Formula	Symmetry	Case	Theory	Remark	Calculated smallest direct gap [eV]	experimental value
AuRbS	-	(100)-oriented film, ~10 Å thick	HSE06	-	2.919	-
MgCdCl4	P2/c	2D form, 2-layer slab	PBE+D3(BJ)	-	4.210	-
Ga2Al3P2As3	Imm2	(100) surface, 6.0 Å film	PBEsol	-	0.602	-
AgLiCl$_{2}$	R$\bar{3}$m, #166	-	PBE	-	3.042	-
In2Te5	I4/m	-	TPSS	-	0.937	-
magnesium tin nitride(11$\bar{2}$0) slab	P3m1, #156	thickness t = 3.5 Å	PBE	-	1.337	bulk MgSnN2 (alloy, Fm-3m): band gap = 2.3 eV
Pt$_{2}$S$_{2}$SeTe	P3m1, #156	2D sheet, thickness 1 layer	PBE	-	0.910	-
SrCaTi2O6	I-42m	(100) surface, 8.2 Å film	r2SCAN	-	2.782	-
AlIn$_{2}$P$_{3}$	Imm2, #44	-	HSE06@PBE	-	2.134	-
(100)-oriented Pb4TeSSe2 surface	I4/mmm	12.3-Å-thick slab	PBEsol	-	0.625	-
cadmium germanium nitride	-	(11$\bar{2}$0)-oriented film, around 8 Å in thickness, indices relative to the ordered structure's axes, outermost Cd exchanged for Pb	HSEsol	-	1.447	-
Cd2ZnS3	C2	-	PBEsol	-	1.253	-
Cd$_{2}$SSe	P3m1, #156	-	PBE	-	0.789	-
aluminium phosphate(001) slab	P2$_{1}$, #4	thickness t = 9.0 Å	vdW-DF-cx	-	3.823	-
AlIn$_{2}$P$_{2}$Sb	Imm2, #44	-	PBEsol	-	0.290	-
phenacite-type germanium(IV) nitride(0001) slab	-	thickness t = 4.6 Å	PBE	-	0.370	-
SrBaF$_{4}$(11$\bar{2}$0) slab	R$\bar{3}$m, #166	thickness t = 4.3 Å	HSE06@PBE	-	7.735	-
CdBeSeTe	P3m1	(11-20) surface, 10.4 Å film	PBE0@PBE	-	3.090	-
Sc$_{2}$GeHfO$_{7}$(010) slab	Cm, #8	thickness t = 13.2 Å	HSEsol	-	5.546	-
rutile GeO2	P42/mnm	(101) surface, 9.7 Å film	HSE06@PBE	-	3.475	bulk GeO2 (rutile, P42/mnm): band gap = 4.6 eV
In$_{5}$P$_{3}$As$_{2}$(11$\bar{2}$0) slab	R3m, #160	thickness t = 8.4 Å	PBEsol	-	1.081	In5P3As2 (alloy, F-43m): band gap = 0.93 eV (film, 4 K, photoluminescence)
gallium(III) phosphide	-	(110)-oriented film, roughly 8 Å in thickness, outermost P sites occupied by Sb	HSE06	-	1.058	-
aluminum monoxycarbide(010) slab	Ima2, #46	thickness t = 7.8 Å	LDA	-	0.519	-
γ-GaSe	R3m	sheet, 3 layers	HSE06@PBE	-	1.978	GaSe (R3m): band gap = 3.5 eV (film, doped, 1 layer, 77 K, Scanning tunnelling spectroscopy)
antimony sulfide	Pnma, #62	-	HSE06	-	1.725	smallest direct gap = 1.72 eV (single crystal, optical absorption)
MoWN$_{2}$(11$\bar{2}$0) slab	P3m1, #156	thickness t = 5.8 Å	PBE	doubtful: the gap is so narrow that the bands may be crossed or inverted	0.120	-
Na$_{5}$Cl$_{3}$I$_{2}$	C2/m, #12	-	HSE06@PBE	-	4.422	-
Hf$_{4}$Se$_{3}$S$_{5}$	Cm, #8	2D sheet, 3L	LDA	-	0.582	-
GaInSe$_{2}$	Cm, #8	2D sheet, 2L	HSE06@PBE	-	2.370	-
ZrGeO4	I-4m2	-	PBE	-	3.442	-
NbVO5	Cm	(010) surface, 3.7 Å film	HSE03	-	3.531	-
Ba$_{2}$S$_{3}$(110) slab	I4$_{1}$md, #109	thickness t = 6.2 Å	r2SCAN	-	2.050	-